crystal  space group  system  experiment  functional  remark  result
magnesium sulfide  R3m  -  -  DD-r2SCANH  -  calculated band-gap energy 5.7 eV
As1 Cd3 Cl1 I2  Pm  -  -  MACE-MPA-0 (machine-learned potential)  -  E_f -0.6 eV atom⁻¹
intermetallic NbRhAu  I4mm  -  -  AM05  -  density of electronic states g(E) within roughly 0.2 eV on either side of the Fermi level 0.655 states/eV per atom; mean carrier speed at the Fermi energy 3.388 10⁵ m/s
magnesium zinc telluride (Mg₂ZnTe₃)  Cc  -  -  hybrid DFT (HSE06)  -  frequency of the lowest Γ-point optical mode (negative values denote imaginary frequencies) 42.18 1/cm
Hg1 Mg4 S1 Se4  R3m  -  -  hybrid DFT (HSE06)  -  mean atomic volume 26 Å3/atom
titanium sulfide (Ti₂S)  P6₃/mmc  -  Ti2S (Pnnm): volume = 14.72 Å³/atom (diffraction)  DFT (LDA)  -  mean atomic volume 15 Å3/atom
ZnCdAl2Cl8  P1  -  -  optB88-vdW  doubtful: it includes the strain energy of another functional's geometry  ΔH_mix relative to CdAlCl₄ (P1̄) and ZnAlCl₄ (P1̄) -2.168 meV atom⁻¹
gallium(III) sulfide  Imm2  biaxial ε∥ = -0.5%, (001) plane  unstrained Ga2S3 (Cc): volume = 21.34 Å³/atom (294 K, diffraction)  SCAN+rVV10  -  mean atomic volume 21 Å3/atom
antifluorite sodium oxide  -  -  -  DFT (LDA)  -  GH 36.72 GPa; Young's modulus (Voigt–Reuss–Hill average) 90.86 GPa; C11 121.8 GPa; C12 25.55 GPa; C44 30.60 GPa; highest zone-center phonon frequency of the computed cell 370.9 1/cm
Pb3 S4 Se2 Sn3  P3m1  +2% [0001] uniaxial strain, lateral dimensions fixed  -  DFT-PBEsol  without LO-TO splitting  ω_max(Γ) 226 1/cm
intermetallic CaAgBi  F4̄3m  -  -  DFT (r2SCAN)  -  mean atomic volume 28 Å3/atom
germanium disulfide  Fdd2  under uniaxial strain of +1.6% in the [010] direction  -  DFT (r2SCAN)  -  strain energy per atom 1.303 meV atom⁻¹; stress along the uniaxial loading direction (positive for tension) 0.882 GPa
zirconium vanadium bromide (ZrVBr₆)  P3̄1m  -  -  revTPSS  -  magnetic moment 0.0 μ_B/atom
3R-tantalum diselenide  -  at 4 gigapascals  TaSe2 (P63/mmc) at ambient pressure: volume = 21.58 Å³/atom (diffraction)  rVV10  -  mean atomic volume 21 Å3/atom
Zn3CdSTe3  Cm  -  -  PBEsol+D3  -  electron effective mass 0.10 m₀
LaVO4  P4/nbm  at 3 GPa  LaVO4 (P21/c) at ambient pressure: volume = 13.90 Å³/atom (293 K, diffraction)  PET-OMat-S (machine-learned potential)  -  mean atomic volume 13 Å3/atom